Calculated properties

We ran r2SCAN meta-GGA on BiPtPm (F-43m, cubic) and found that its atomic volume is 26.2 Å3/atom.
Experimentally, SrMnO3 (P63/mmc) has a volume of 11.64 Å³/atom (diffraction). When SrMnO3 (R-3m) is calculated with r²SCAN+U, the atomic volume is 13.8 Å3/atom.
When Al(SeO3)Cl·6H2O (R3) is calculated with r²SCAN+rVV10, the atomic volume is 8.6 Å3/atom.
When P2O2Cl8 (P-1, triclinic) is calculated with PBE+D3, the atomic volume is 26.9 Å3/atom.
We ran r²SCAN+rVV10 on Au3SBr (R3m, rhombohedral) and found that its atomic volume is 24.9 Å3/atom.
When RbOH·H2O (Cm) is calculated with r²SCAN+D3, the atomic volume is 11.3 Å3/atom.
When WO3 (P21/c) is measured, the volume is 13.24 Å³/atom (diffraction). When tungsten(VI) oxide (R3c, rhombohedral) is calculated with r²SCAN+D4, the atomic volume is 13.2 Å3/atom.
When ZrTh2O6 (Cm, monoclinic) is calculated with HSE06 hybrid DFT, the atomic volume is 13.4 Å3/atom.